Simulation summary

BaZnPF (100) (P4/nmm) (thickness t = 4.2 Å) was studied in DFT (PBE), where its ionization energy equals 4.07 eV.

tin(II) sulfide (010) (Pnma) (thickness t = 4.0 Å) was studied in DFT-LDA, where its E_surf equals 0.46 J/m^2.

RuRhAl2 (Pm) was studied in DFT (PBE) (remark: doubtful), where its near-Fermi-level density of states (DOS, window half-width ≈ 0.4 eV) equals 0.354 states/eV per atom.

Aluminum at the germanium position (next to 1 Ge and 3 Si) in ordered Ge0.75Si0.25 (P63mc) (biaxial ε∥ = -1.6% on (0001), 16.7% Al) was studied in DFT (PBEsol), where its theoretical energy gap between occupied and unoccupied states equals 0.000 eV.

Barium at the rubidium position in RbMo3Te3 (P63/m) (1 out of 4) was studied in DFT (PBEsol), where its substitution energy E_sub equals -0.82 eV.

Within DFT (PBE), zinc at the magnesium position (site 2 of 2) in Mg3FeB8 (Cmmm) (1 out of 6) is found to have a near-Fermi-level density of states (DOS, window half-width ≈ 0.4 eV) of 0.323 states/eV per atom, a spin polarization P close to the Fermi level of -5.45 %, a net spin magnetization integrated over the cell of 3.3 μB and a maximum site-projected spin moment of 1.744 μB.

silver subfluoride (Ag2F) (P-3m1) was studied in DFT (PBE), where its mean atomic volume equals 15.5 Å³/atom. Experiment gives Ag2F (P-3m1) a volume of 14.56 Å³/atom (diffraction).

Zn2InAl3O8 (P1) was studied in DFT (PBE), where its a-axis length equals 3.180 Å, its unit-cell parameter b equals 5.546 Å and its unit-cell edge length c equals 8.778 Å.